Hg3K2Si2S8 (C2) (using the K2Hg3Ge2S8 cell parameters) was studied in r2SCAN+D3(BJ), where its orientationally averaged effective hole mass (harmonic average) equals 0.828 m_0. Within HSE06@PBE, β-NaFeO2-type zinc germanium dinitride (+2.4% equibiaxial strain in (001)) is found to have a calculated direct gap Eg,dir of 2.721 eV. Experimentally, unstrained ZnGeN2 (Pna21) has a band gap of 3.3 eV (approximate value). Pb2Cd4S5Te (P3m1) was studied in PET-MAD-S 1.6+D3(BJ) (machine-learned potential), where its lowest zone-center optical phonon frequency (negative if imaginary) equals -25.11 cm⁻¹. WS3 (P4/nmm) (at 0.5 GPa) was studied in LDA, where its average volume per atom equals 26.7 Å^3/atom. Within PBEsol, NaLiAsPN4 (I-4) (+0.75% uniaxial strain along [001]) is found to have a strain energy of 0.117 meV/atom and a uniaxial stress (tension positive) of 0.569 GPa. Al3As2Sb (P3m1) (+1% biaxial strain in the (10-10) plane) was studied in r2SCAN, where its calculated E_gap equals 0.97 eV. zinc-blende cadmium(II) telluride (pressurized to 4 GPa) was studied in GLLB-SC, where its orientationally averaged effective hole mass (harmonic average) equals 0.210 m_0. When CdTe (F-43m) at ambient pressure is measured, the hole mass is 0.72 mₑ (of the heavy hole). Within PBEsol, GaInNAs (R3m) (+1.12% shear, axes [0001] and [1-100]) is found to have a density of states within about 0.2 eV of the Fermi energy of 0.328 states/eV per atom, a strain energy of 0.127 meV/atom and a shearing stress (τ) of 0.196 GPa. B2NP (Cm) (uniaxially strained by +2.4% along [001]) was studied in SevenNet-0+D3(BJ) (machine-learned potential), where its strain energy equals 4.121 meV/atom and its uniaxial stress (tension positive) equals 6.047 GPa. Within r2SCAN, CoFe (R-3m) is found to have a density of states within about 0.2 eV of the Fermi energy of 0.782 states/eV per atom, an average Fermi velocity of 3.479 10⁵ m/s, a near-EF spin polarization of -67.36 % and a highest spin moment of any atom of 2.843 μB. When CoFe (Pm-3m) is measured, the ordered moment is 2.9 μB (for Fe, ordered alloy, neutron diffraction and magnetometer). CoLaP4 (Pbam) was studied in PBE, where its ΔEf equals -0.53 eV per atom. Within rigid-ion Morse (force field), orthorhombic barium metatitanate (-0.8% equibiaxial strain in (001)) (remark: doubtful) is found to have a strain energy of 1.816 meV/atom and a mean in-plane stress σ∥ (positive = tensile) of -2.873 GPa. Ge2SiN4 (I-42d) (+3% axial strain along [100] at fixed cross-section) was studied in HSE06@PBE, where its calculated direct gap Eg,dir equals 3.480 eV. Within PBEsol, Al2Ga2P3As (Amm2) (+5.4% shear, axes [001] and [010]) (remark: without LO-TO splitting) is found to have a highest-frequency Γ mode without LO–TO splitting of 433 cm⁻¹. Within MACE-MPA-0 (machine-learned potential), NiPtPdFe3 (P3m1) is found to have a modulus of rigidity (Hill average) of 49.69 GPa, a Hill-averaged Young's modulus of 137.0 GPa, a C11 of 290.5 GPa, a C12 of 156.6 GPa, a C13 of 118.5 GPa and a C33 of 316.9 GPa. ordered MoS1.5Se0.5 (P3m1) was studied in vdW-DF-cx, where its density of states within about 0.2 eV of the Fermi energy equals 0.429 states/eV per atom. Within SevenNet-l3i5 (machine-learned potential), ordered Ga0.5Al0.5P (R3m) (pressurized to 0.5 GPa) is found to have an average volume per atom of 20.6 Å^3/atom. CsGaOS (Pmm2) (on the lattice of CsInOS) was studied in PBE, where its mean nearest-neighbor separation equals 2.364 angstrom and its mean bond length between the Ga site and its 2 nearest neighbours equals 2.058 angstrom. Within PBEsol, GaCuSTe (R3m) (uniaxially strained by +2% along [0001]) is found to have a length of lattice vector a of 3.954 angstrom, a c-axis length of 19.98 angstrom, a volumetric mass density of 5.395 g/cc, a mean nearest-neighbor separation of 2.351 angstrom, a longest S–X distance (X = first-shell neighbor) of 2.311 angstrom and an avg. transverse strain εT of -0.381 %. Within PBE, GaMnNi2 (Fm-3m) is found to have an average volume per atom of 12.2 Å^3/atom. ScGa2N3 (P3m1) (using the Ga2AlN3 cell parameters) was studied in PBEsol, where its static εr equals 10.4. NiCo3Fe4 (P4/mmm) was studied in PET-OMat-S (machine-learned potential), where its ΔEf equals -0.02 eV per atom. Within PBEsol, VTiO4 (Cmmm) is found to have a density of states within about 0.2 eV of the Fermi energy of 0.461 states/eV per atom, a near-EF spin polarization of 97.37 % and a highest spin moment of any atom of 0.735 μB. Within HSE06@PBE, a sheet of LaLuGeI2 (+1.2% biaxial strain in its plane) (remark: doubtful) is found to have an ionization potential (IP) of 4.72 eV. Zr2HfPb3O9 (P3m1) was studied in LDA, where its orientationally averaged effective hole mass (harmonic average) equals 0.863 m_0. carobbiite (potassium fluoride) (uniaxially strained by +1% along [001]) was studied in PBEsol (remark: doubtful), where its orientationally averaged effective hole mass (harmonic average) equals 2.687 m_0. Within PBEsol, ZnSr3O4 (Pm-3m) is found to have a polycrystalline longitudinal sound velocity of 5.870 km s⁻¹, a transverse elastic wave velocity in the polycrystal of 3.381 km s⁻¹ and an elastic-constant Debye temperature TD of 448.9 K. NbTaCs2O6 (Fm-3m) was studied in PBEsol, where its volumetric mass density equals 7.667 g/cc, its mean nearest-neighbor separation equals 2.219 angstrom, its length of lattice vector a equals 8.197 angstrom and its mean bond length between the Cs site and its 12 nearest neighbours equals 2.898 angstrom. Within PBEsol, PbSnS2 (R-3m) is found to have a ΔEf of -0.50 eV per atom. Within LDA, ordered Hf1.5Zr0.5N (Amm2) (uniaxially strained by -1.2% along [001]) is found to have a calculated E_gap of 0.00 eV. Within PBEsol, AlB2-type vanadium diboride (P6/mmm) (uniaxially strained by +0.8% along [1-100]) is found to have a lowest zone-center optical phonon frequency (negative if imaginary) of 475.2 cm⁻¹. TaMg2ScO6 (Fm-3m) was studied in PBE, where its average volume per atom equals 12.8 Å^3/atom.